First-principles data

MACE-MPA-0 (a learned potential that was trained on PBE), at its own relaxed structure and not DFT's gives β-Ti3Au (No. 223) a V/N of 16.5 Å^3/atom. In the lab, it shows a volume of 16.54 Å³/atom (diffraction).

MS2 gives tetragonal LaC2 a V/N of 16.8 Å^3/atom. In the lab, it shows a volume of 16.95 Å³/atom (diffraction).